| Formula | Space group | System | Functional | Result | experiment |
|---|---|---|---|---|---|
| Ag2Cr2Se6Ti | P-31m | - | DFT (r2SCAN) | a-axis lattice constant 6.367 Å; cell length c 6.619 Å; mass per unit volume 6.013 g/cm^3; average nearest-neighbour interatomic distance 2.610 Å; min. internuclear distance 2.558 Å | - |
| BaRh6Si4 | P-6m2 | Pb substituting for Si (9-fold site), 1/12 substitution | DFT (r2SCAN) | DOS within ~0.4 eV of E_F 0.365 states/eV per atom | - |
| Br2Cl4Cs2Zr | C2/m | (001) face, 12.2 Å slab | hybrid DFT (HSE06) | average nearest-neighbour interatomic distance 2.776 Å; film thickness t from the outermost nuclear positions 9.541 Å; min. internuclear distance 2.456 Å | - |
| CaMg5P4 | P-3m1 | - | PET-MAD-S 1.6+D3(BJ) (machine-learned potential) | C44 43.85 GPa; Poisson's ratio (Voigt–Reuss–Hill average) 0.230; longitudinal sound velocity v_l (polycrystalline) 7.111 km/s; aggregate shear-wave velocity V_S 4.212 km/s; Debye temperature derived from elastic moduli 511.6 K | - |
| MoNi2Si3 | R3m | (11-20) surface, 5.6 Å film | DFT-PBEsol | DOS within ~0.2 eV of E_F 0.808 states/eV per atom | - |
| AgCu3Zn4 | P4/mmm | neutral antisite Zn on the Cu sublattice (site 3 of 3), supercell size: 32 atoms | DFT (r2SCAN) | DOS within ~0.4 eV of E_F 0.243 states/eV per atom | - |
| MnNi3 | P63/mmc | - | hybrid DFT (HSE06) | DOS within ~0.2 eV of E_F 0.390 states/eV per atom; spin polarisation near the Fermi level -47.68 %; largest single-site spin moment (m_max) 3.958 μ_B | MnNi3 (alloy, Pm-3m): ordered moment = 3.2 μB (for Mn, Neutron diffraction) |
| Al3CoSc3Sn2 | P-62m | (10-10) face, 12.0 Å slab | r2SCAN+rVV10 | DOS within ~0.2 eV of E_F 0.528 states/eV per atom | - |